Simulation summary

Q: What does r²SCAN give for Ba2CdPtO4 (P4/mmm)?
A: The volume per atom is 16.7 Å³/atom.

Q: What does strained cells' stresses (r2SCAN) give for calcite-type InBO3 (R-3c) (temperature: 300, bands: hse06, carriers: holes, doping: 19)?
A: The longitudinal elastic modulus (AMSET input) is 277 GPa.

Q: What does r²SCAN give for WAsSe (Amm2, no. 38)?
A: The mass density is 9.20 g/cc and the cohesive energy is 4.68 eV per atom.

Q: What does r²SCAN give for CeHf2O6 (Pca21)?
A: The volume per atom is 12.0 Å³/atom.

Task: estimate the r²SCAN result for Rb3Nb2V3O14 (P31m).
Answer: volume per atom 16.8 Å³/atom

Q: What does LDA give for the magnesium aluminum antimonide MgAlSb (I4/mmm, no. 139)?
A: The magnetization M is 0.00 μB per atom.

Task: estimate the r2SCAN+rVV10 with independent particles and HSE06's gap result for α-P₄S₄ (C2/c, no. 15).
Answer: IPA optical dielectric constant 6.12, Abbe number 12.4, difference in optical absorption threshold between polarizations 0.15 eV, photovoltaic efficiency limit for an absorber thickness of 500 nm 3.8 % and linear absorption coefficient at a wavelength of 589 nm 0.00 per μm

When Na2MoO4 (cubic spinel, Fd-3m) is measured, the highest zone-centre phonon is 888 cm⁻¹ (powder, 300 K, Raman spectroscopy).
Q: What does r²SCAN give for Na2MoO4 (Fddd)?
A: The position of the strongest infrared absorption line is 837 1/cm, the integrated intensity of the strongest infrared band is 778 km/mol per formula unit, the total IR intensity per unit volume is 25.52 km/mol per Å³, the fraction of the total IR intensity in the strongest line is 29 % and the maximum zone-center phonon frequency without the nonanalytic correction is 918 1/cm.

Task: estimate the r2SCAN+rVV10 result for the yttrium nickel silicide YNiSi₃ (Cmmm, no. 65).
Answer: spectral bandwidth of optical hyperbolicity 0.00 eV, CIE 1976 a,b chroma 0.00, L* value 77, a* 0.00, CIELAB b* 0.00 and lowest plasma energy ħω_p over all polarisations 2.61 eV

Task: estimate the GGA-PBE result for ScRhZn2 (Fm-3m).
Answer: volume per atom 15.5 Å³/atom

Task: estimate the r2SCAN+rVV10 result for the barium magnesium chloride Ba₂MgCl₆ (Fm-3m, no. 225).
Answer: magnetization M 0.00 μB per atom

Task: estimate the r2SCAN, fully quasi-harmonic result for the lithium scandium hafnium nitride LiScHf₂N₄ (I-4m2, no. 119).
Answer: mean linear thermal expansion coefficient at 300 K within the full quasi-harmonic approximation (r2SCAN) 12.1 ppm/°C